First-principles data

cubic BN, -1.6% biaxial strain in the (001) plane | DFT-PBE (remark: without LO-TO splitting) | highest-frequency Γ mode without LO–TO splitting 1063 cm-1; vs measured: unstrained BN (zinc blende (cubic), F-43m): highest zone-centre phonon = 1056 cm⁻¹ (Raman scattering)
NbGa3 (I4/mmm), at 15 GPa | DFT-PBEsol (remark: without LO-TO splitting) | highest-frequency Γ mode without LO–TO splitting 291 cm-1
LiSbO3 (R-3) | DFT-PBEsol (remark: without LO-TO splitting) | highest-frequency Γ mode without LO–TO splitting 640 cm-1
CoFe (Pm-3m) | DFT-PBEsol (remark: without LO-TO splitting) | highest-frequency Γ mode without LO–TO splitting 249 cm-1
MgCdZnTe3 (P3m1), +1% biaxial strain in the (0001) plane | DFT (r2SCAN) (remark: without LO-TO splitting) | highest-frequency Γ mode without LO–TO splitting 265 cm-1
ZB InP | DFT-PBEsol (remark: without LO-TO splitting) | highest-frequency Γ mode without LO–TO splitting 299 cm-1; vs measured: highest zone-centre phonon = 305 cm⁻¹ (zinc blende, single crystal, 300 K, Raman scattering)
ScTaB4 (Pmmm) | PET-OMAD-S (machine-learned potential) (remark: without LO-TO splitting) | highest-frequency Γ mode without LO–TO splitting 818 cm-1
Cd2TeSe (P-4m2), -4.5% biaxial strain in the (001) plane, other dimensions held | DFT-PBE (remark: without LO-TO splitting) | highest-frequency Γ mode without LO–TO splitting 185 cm-1
NaTlO (P6_3mc), +1% biaxial strain in the (0001) plane, other dimensions held | DFT-PBEsol (remark: without LO-TO splitting) | highest-frequency Γ mode without LO–TO splitting 411 cm-1
InAl2As3 (P3m1), +2.4% uniaxial strain along [0001] | PBE+D3(BJ) (remark: without LO-TO splitting) | highest-frequency Γ mode without LO–TO splitting 360 cm-1
ScTaO4 (Cmmm) | SevenNet-l3i5 (machine-learned potential) (remark: without LO-TO splitting) | highest-frequency Γ mode without LO–TO splitting 789 cm-1
BiSbSe2Te (R3m) | MACE-MPA-0+D3(BJ) (machine-learned potential) (remark: without LO-TO splitting) | highest-frequency Γ mode without LO–TO splitting 189 cm-1; vs measured: highest zone-centre phonon = 186.6 cm⁻¹ (5 K, polarised Raman scattering)
GaNbO4 (I-4m2) | MACE-MPA-0 (machine-learned potential) (remark: without LO-TO splitting) | highest-frequency Γ mode without LO–TO splitting 621 cm-1
ScInAlGaN4 (P2/m) | DFT-PBEsol (remark: without LO-TO splitting) | highest-frequency Γ mode without LO–TO splitting 637 cm-1
TaP (I4_1md), -1.6% uniaxial strain along [100] | DFT-PBEsol (remark: without LO-TO splitting) | highest-frequency Γ mode without LO–TO splitting 411 cm-1; vs measured: unstrained TaP (non-centrosymmetric body-centred tetragonal (NbAs type), I41md): highest zone-centre phonon = 410.9 cm⁻¹ (single crystal, 300 K, polarized micro-Raman)
SnZrS2Se2 (P2/m) | rev-vdW-DF2 (remark: without LO-TO splitting) | highest-frequency Γ mode without LO–TO splitting 297 cm-1
SnCSi6 (R3m) | GFN1-xTB (tight binding) (remark: without LO-TO splitting) | highest-frequency Γ mode without LO–TO splitting 503 cm-1
B2 ZrZn | DFT (LDA) (remark: without LO-TO splitting) | highest-frequency Γ mode without LO–TO splitting 182 cm-1
Sc4GaN5 (R-3m) | PET-OMAD-S (machine-learned potential) (remark: without LO-TO splitting) | highest-frequency Γ mode without LO–TO splitting 661 cm-1
PbGe5 (I-4m2) | PET-MAD-S 1.6 (machine-learned potential) (remark: without LO-TO splitting) | highest-frequency Γ mode without LO–TO splitting 264 cm-1
cubic Laves phase MgCu2 | DFT-PBEsol (remark: without LO-TO splitting) | highest-frequency Γ mode without LO–TO splitting 314 cm-1
Zn6SnGe (Pmm2) | PET-OMAD-S (machine-learned potential) (remark: without LO-TO splitting) | highest-frequency Γ mode without LO–TO splitting 203 cm-1
2H-SiC (P6_3mc), +2.4% biaxial strain in the (10-10) plane, other dimensions held | DFT-PBEsol (remark: without LO-TO splitting) | highest-frequency Γ mode without LO–TO splitting 775 cm-1; vs measured: unstrained SiC (3-layer polytype, F-43m): highest zone-centre phonon = 795 cm⁻¹ (Raman)
β-Zr2N2S | DFT (r2SCAN) (remark: without LO-TO splitting) | highest-frequency Γ mode without LO–TO splitting 647 cm-1